Within rVV10, VMoBr6 (space group P-31m) is found to have a lattice constant a of 6.503 Å, a unit-cell edge length c of 6.111 Å, a mass density of 4.647 g/cc and a mean nearest-neighbour (NN) spacing of 2.574 Å. wurtzite AlSb (space group P63mc) was studied in HSE06, where its theoretical smallest valence-to-conduction band gap at the same k-point equals 1.578 eV. Experiment gives AlSb (F-43m) a smallest direct gap of 2.22 eV (300 K, optical). Sr2Ag5Zn5 (space group P6mm, hexagonal) was studied in PBE, where its mean atomic volume equals 20.7 Å3/atom. cubic perovskite strontium cobaltite (space group Pm-3m, cubic) (-2.4% (001) biaxial strain) was studied in HSE06, where its largest on-site spin moment equals 2.007 μB. When unstrained SrCoO3 (cubic perovskite, Pm-3m) is measured, the ordered moment is 2.1 μB (polycrystal, for Co, electrochemical synthesis). MnNiCl4 (space group Cmmm, orthorhombic) (shear strain of +0.75% between the [001] and [010] directions) was studied in PBEsol+U, where its largest on-site spin moment equals 4.580 μB. Within PBEsol, Mg2SSe (space group P3m1, trigonal) is found to have a mean atomic volume of 24.3 Å3/atom. Within PBEsol, RuO2 (space group P42/mnm) (-1.2% biaxial strain in the (001) plane) is found to have a density of states within about 0.2 eV of the Fermi energy of 0.539 states/eV per atom, a strain energy of 4.388 meV per atom and an average in-plane stress (σ_xx + σ_yy)/2 (tensile > 0) of -5.453 GPa. Ti2TaVSi4 (space group Pmm2, orthorhombic) was studied in SevenNet-0 (machine-learned potential) (remark: doubtful: it relaxed to a cell whose proportions differ from the given one's by over 8%), where its bulk modulus B equals 169 GPa. ZrTlAlAs2 (space group P-4m2, tetragonal) was studied in PBEsol, where its mass density equals 5.979 g/cc, its mean nearest-neighbour (NN) spacing equals 2.735 Å, its lattice constant a equals 4.087 Å, its unit-cell edge length c equals 7.854 Å and its average distance from the Zr site to its 8 nearest neighbors equals 2.778 Å. Within PBEsol, Cu2InAlO4 (space group P-6m2, hexagonal) (P = 6 GPa) is found to have a lattice constant a of 3.013 Å, a unit-cell edge length c of 23.00 Å, a mass density of 6.112 g/cc, a mean nearest-neighbour (NN) spacing of 1.876 Å, a shortest In–X distance (X in the first shell) of 2.113 Å and a d_max from In to its first coordination shell of 2.114 Å. Within GW (G0W0 from PBE), cubic aluminum phosphide (-1% (110) biaxial strain) is found to have a theoretical smallest valence-to-conduction band gap at the same k-point of 3.995 eV. When unstrained AlP (zincblende, F-43m) is measured, the smallest direct gap is 3.62 eV (300 K, excitonic gap, photoluminescence). potassium triselenide (space group Cmc21, orthorhombic) (-1% (010) biaxial strain) was studied in LDA, where its lattice constant a equals 7.302 Å, its lattice parameter b equals 10.29 Å, its unit-cell edge length c equals 7.198 Å, its mass density equals 3.870 g/cc, its mean nearest-neighbour (NN) spacing equals 2.739 Å and its shortest K–X distance (X in the first shell) equals 3.202 Å. As measured, K2Se3 (Cmc21) has a = 7.692, b = 10.408, c = 7.717 Å (diffraction, on the paper's own axes). As measured, unstrained K2Se3 (Cmc21) has a density of 3.31 g/cm³ (directly measured, not X-ray density).